DFT results

At the r2SCAN+rVV10 level, monoclinic NbClF3 (space group C2/m, No. 12) shows a volume of 16.7 Å³/atom.

At the HSEsol level, CsCl-type tin(II) telluride shows a volume of 27.1 Å³/atom. Experimentally, SnTe (Fm-3m) has a volume of 31.55 Å³/atom (diffraction).